Calculated properties

| compound | symmetry | functional | remark | volume [Å³ per atom] | observed |
|---|---|---|---|---|---|
| Ru3Ge | P63/mmc | HSE | - | 14 | - |
| Ti2NbWCu2 | P4mm | r²SCAN | - | 15 | - |
| orthorhombic Sc4CBiPb | Cmcm, No. 63 | PET-OMat-S (machine-learned potential) | - | 22 | - |
| tetragonal VCoPtPd intermetallic | I-4m2, No. 119 | SevenNet-l3i5 (machine-learned potential) | - | 14 | - |
| cubic magnesium ruthenium cobalt germanide MgRuCoGe | F-43m, No. 216 | SevenNet-l3i5 (machine-learned potential) | - | 13 | - |
| tetragonal lanthanum nickel germanide LaNiGe3 | I4mm, No. 107 | LDA | - | 18 | - |
| monoclinic La2Co2Pb3GeSi2 | C2, No. 5 | MACE-MPA-0 (machine-learned potential) | - | 23 | - |
| TaV2Ir3Rh3Co3 | P-1 | r²SCAN | - | 13 | - |
| tetragonal titanium aluminum nitride TiAl3N4 | I4/mmm, No. 139 | r²SCAN | - | 9 | - |
| cubic Cr12Co3Ru intermetallic | Fm-3, No. 202 | SevenNet-0 (machine-learned potential) | - | 12 | - |
| tetragonal uranium palladium germanide UPd2Ge2 | I4/mmm, No. 139 | MACE-MPA-0 (machine-learned potential) | not the ground state | 18 | - |
| orthorhombic cesium iodate (CsIO3) | Pmn2_1, No. 31 | HSE | - | 21 | CsIO3 (R3m): volume = 20.37 Å³/atom (296 K, diffraction) |
| monoclinic Pb4SnSSe4 | C2/m, No. 12 | MACE-MPA-0 (machine-learned potential) | - | 29 | - |
| orthorhombic hafnium nickel germanide HfNiGe | Pnma, No. 62 | r²SCAN | - | 15 | - |
| monoclinic yttrium scandium tantalum oxide YScTa2O8 | P2, No. 3 | HSE | - | 12 | - |
| monoclinic Ag4C4N4TeS3 | Pm, No. 6 | PET-MAD-S 1.6 (machine-learned potential) | - | 22 | - |